Calculated properties

Q: What does PBEsol give for Hg₃PtSn₈ (No. 221) (remark: without LO-TO splitting)?
A: The highest-frequency Γ mode without LO–TO splitting is 135 cm-1.

Task: estimate the PBEsol result for HgCd₄STe₄ (No. 160) (under biaxial strain of +1.6% in the (0001) plane) (remark: without LO-TO splitting).
Answer: highest-frequency Γ mode without LO–TO splitting 261 cm-1

Q: What does BEEF-vdW give for Ta₂CrMn (No. 123) (remark: without LO-TO splitting)?
A: The highest-frequency Γ mode without LO–TO splitting is 300 cm-1.

Task: estimate the PET-OMat-S (machine-learned potential) result for ZnCoB (No. 129) (remark: without LO-TO splitting).
Answer: highest-frequency Γ mode without LO–TO splitting 544 cm-1

Q: What does rVV10 give for Bi2OS2 (P4/nmm) (remark: without LO-TO splitting)?
A: The highest-frequency Γ mode without LO–TO splitting is 446 cm-1.

Q: What does CHGNet 0.3.0 (machine-learned potential) give for CoSn2 (I4/mcm) (remark: without LO-TO splitting)?
A: The highest-frequency Γ mode without LO–TO splitting is 105 cm-1.

Q: What does HISS give for Ag₂CdSiSeTe₃ (No. 8) (under biaxial strain of -2.4% in the (100) plane) (remark: without LO-TO splitting)?
A: The highest-frequency Γ mode without LO–TO splitting is 414 cm-1.

Task: estimate the PBEsol result for YCu₂Zn₃ (No. 191) (remark: without LO-TO splitting).
Answer: highest-frequency Γ mode without LO–TO splitting 273 cm-1

Q: What does r2SCAN+D3(BJ) give for SrO2 (Cmcm) (+1% biaxial strain in the (001) plane) (remark: without LO-TO splitting)?
A: The highest-frequency Γ mode without LO–TO splitting is 880 cm-1.
Measurements on unstrained SrO2 (I4/mmm) find a highest zone-centre phonon of 865 cm⁻¹ (powder, Raman).

Task: estimate the r2SCAN result for RbMgCuSe₂ (No. 67) (remark: without LO-TO splitting).
Answer: highest-frequency Γ mode without LO–TO splitting 343 cm-1

Task: estimate the PBEsol result for ordered CdS₀.₅Te₀.₅ (No. 31) (under an applied pressure of 1.5 GPa) (remark: without LO-TO splitting).
Answer: highest-frequency Γ mode without LO–TO splitting 281 cm-1

Q: What does HISS give for CaMnF₆ (No. 148) (-1.5% uniaxial strain parallel to [0001]) (remark: without LO-TO splitting)?
A: The highest-frequency Γ mode without LO–TO splitting is 677 cm-1.

Task: estimate the BEEF-vdW result for AlN (F-43m) (+1.2% shear strain between [001] and [110]) (remark: without LO-TO splitting).
Answer: highest-frequency Γ mode without LO–TO splitting 645 cm-1
As measured, AlN (F-43m) has a highest zone-centre phonon of 646 cm⁻¹ (film, infrared spectroscopic ellipsometry).

Q: What does PET-OMat-S (machine-learned potential) give for ordered GaP₀.₈Sb₀.₂ (No. 82) (remark: without LO-TO splitting)?
A: The highest-frequency Γ mode without LO–TO splitting is 361 cm-1.

Q: What does rev-vdW-DF2 give for ZrS₂ (No. 166) (under an applied pressure of 0.5 GPa) (remark: without LO-TO splitting)?
A: The highest-frequency Γ mode without LO–TO splitting is 317 cm-1.
As measured, ZrS2 (1T trigonal (phase I), P-3m1) at ambient pressure has a highest zone-centre phonon of 332.7 cm⁻¹ (powder, Raman scattering).

Q: What does PBEsol give for HfSeH2 (R3m) (remark: without LO-TO splitting)?
A: The highest-frequency Γ mode without LO–TO splitting is 1396 cm-1.